When clathrate-I Ba4Au3Ge20 is calculated with B3LYP, the formation energy is -0.30 eV per atom.
As measured, Nd3Te4 (I-43d) has a = 9.43 Å (diffraction). We ran LDA on Th3P4-type Nd3Te4 and found that its lattice constant a is 9.301 Å.